Computed values

CH$_{3}$N$_{3}$O$_{2}$Se in P$\bar{1}$, No. 2, at 8 GPa
functional: PBEsol+D3(BJ)
calculated band gap: 3.3 eV

C$_{3}$H$_{20}$Cl$_{2}$N$_{2}$O$_{5}$Pt in P$\bar{1}$, No. 2, at 1 GPa
functional: HSE06+D3(BJ)
volume: 8 Å³ per atom
lab value: C3H20Cl2N2O5Pt (P-1) at ambient pressure: volume 9.32 Å³/atom (150 K, diffraction)

Ni5 Pd2 Pt1 in Cmmm, No. 65
functional: DFT-PBEsol
net magnetic moment: 0.6 μB per atom

Cu5Ni7 in P3m1
functional: PET-OMat-S (machine-learned potential)
formation energy: 0.0 eV per atom

Au4 Cu1 In5 in P3m1, No. 156
functional: optB88-vdW
calculated band gap: 0.0 eV

C2 Ni1 Tb1 in Amm2, No. 38
functional: PBEsol+SOC
net magnetic moment: 1.5 μB per atom

Cu3 O8 P2 in P$\bar{1}$, No. 2
functional: DFT-HSE06
remark: not the ground state
shear modulus (Hill average): 44.82 GPa
Young's modulus (Hill average): 108.3 GPa
largest spin moment on one atom: 0.800 μB
Poisson's ratio (Hill average): 0.209
longitudinal speed of sound in a polycrystal: 5.301 km/s
transverse speed of sound in a polycrystal: 3.216 km/s
lab value: ordered moment 0.68 μB (for Cu)

Ni3Au2Zn3 in P-4m2
functional: DFT-r2SCAN
lattice constant a: 3.752 Å
lattice constant c: 7.527 Å
density: 12.00 g/cm³
mean distance to the nearest neighbour: 2.624 Å
shortest distance from Au to its first shell of neighbours: 2.612 Å
longest distance from Au to its first shell of neighbours: 2.703 Å

AuS2Cl in C2221, +1% uniaxial strain along [100]
functional: DFT (LDA)
mean electron effective mass: 0.32 electron masses

Zn2SbTi3O8 in R-3m, +1% biaxial strain in the (10-10) plane
functional: DFT-PBEsol
volume: 11 Å³ per atom

Ca4 S1 Sb2 in I$\bar{4}$2d, No. 122, +1% biaxial strain in the (001) plane
functional: DFT-r2SCAN
energy relative to the unstrained cell: 1.642 meV/atom
mean in-plane stress, positive in tension: 0.961 GPa

Cu3 Pt5 in P4/mmm, No. 123
functional: DFT-PBEsol
elastic constant C33: 270.6 GPa
elastic constant C44: 98.66 GPa
Poisson's ratio (Hill average): 0.362
longitudinal speed of sound in a polycrystal: 4.379 km/s
transverse speed of sound in a polycrystal: 2.034 km/s
elastic Debye temperature: 285.0 K

Bi2 Ga1 S6 Sb1 in R3m, No. 160
functional: SevenNet-l3i5+D3(BJ) (machine-learned potential)
volume: 23 Å³ per atom

Nb1 Ru1 Sc1 in Pmmm, No. 47
functional: r2SCAN-L
formation energy: -0.3 eV per atom

Ba1 Pd1 Si1 in P2$_{1}$3, No. 198
functional: OFR2
calculated band gap: 0.0 eV

Ba3 F2 Sn1 in Cmcm, No. 63, at 1 GPa
functional: GW (G0W0 from PBEsol)
calculated band gap: 1.3 eV

Ag2 Cu1 Ni1 O4 in P2/m, No. 10, -1% biaxial strain in the (001) plane
functional: DFT-r2SCAN
density of states within about 0.2 eV of the Fermi level: 0.279 states/eV per atom
spin polarisation near the Fermi level: 7.95 %
largest spin moment on one atom: 0.870 μB
energy relative to the unstrained cell: 2.258 meV/atom
mean in-plane stress, positive in tension: -2.884 GPa

In4 Sc1 V2 in I4/mmm, No. 139, at 8 GPa
functional: DFT-r2SCAN
volume: 18 Å³ per atom

As4 Cd2 Si1 Sn1 in I$\bar{4}$2m, No. 121
functional: DFT-r2SCAN
volume: 26 Å³ per atom

F3 Ga1 Nb1 in Pm$\bar{3}$m, No. 221
functional: SCAN
density of states within about 0.2 eV of the Fermi level: 1.286 states/eV per atom

Ca1 In4 La1 in F$\bar{4}$3m, No. 216
functional: MACE-MPA-0 (machine-learned potential)
shear modulus (Hill average): 19.98 GPa
Young's modulus (Hill average): 51.06 GPa
elastic constant C11: 63.34 GPa
elastic constant C12: 25.72 GPa
elastic constant C44: 20.80 GPa
Poisson's ratio (Hill average): 0.278

Al4 Ga1 P5 in I$\bar{4}$, No. 82, on the lattice of Al4GaAs5
functional: DFT-r2SCAN
remark: doubtful
mean electron effective mass: 0.36 electron masses

Au1 Cs5 O2 Te1 in P4/mmm, No. 123, +0.75% uniaxial strain along [001]
functional: DFT-HSE06
lattice constant a: 5.988 Å
lattice constant c: 9.924 Å
density: 4.765 g/cm³
mean distance to the nearest neighbour: 2.779 Å
shortest distance from Te to its first shell of neighbours: 3.998 Å
longest distance from Te to its first shell of neighbours: 4.234 Å

HfGaB4 in Immm
functional: AM05
density of states within about 0.2 eV of the Fermi level: 0.185 states/eV per atom

Ag1 Al1 Ge1 S4 in I$\bar{4}$, No. 82
functional: mBJ
onset of strong absorption (10 per μm): 3.559 eV
reflectance at 589 nm: 15.89 %
refractive index at 589 nm: 2.326
extinction coefficient at 589 nm: 0.000
refractive index at 193 nm: 2.220
extinction coefficient at 193 nm: 1.321

In7 P4 Sb3 in R3m, No. 160
functional: DFT-r2SCAN
volume: 30 Å³ per atom

Hg2 Se1 Te3 Zn2 in Cm, No. 8
functional: DFT-HSE06
calculated band gap: 0.3 eV

Ga1 Rh2 V1 in I4/mmm, No. 139
functional: TPSS
net magnetic moment: 0.1 μB per atom

AuPt5 in C2/m, at 16 GPa
functional: HSEsol
density of states within about 0.2 eV of the Fermi level: 0.980 states/eV per atom

Au2 Hf1 in I4/mmm, No. 139, at 9 GPa
functional: SevenNet-l3i5 (machine-learned potential)
lowest optical phonon at the zone centre (negative if imaginary): 96.48 cm⁻¹

Ca1 Ga2 Ge1 O6 in R$\bar{3}$, No. 148
functional: DFT-PBEsol
volume: 12 Å³ per atom

Al4 Co1 Y1 in Cmcm, No. 63
functional: vdW-DF3-opt2
calculated band gap: 0.0 eV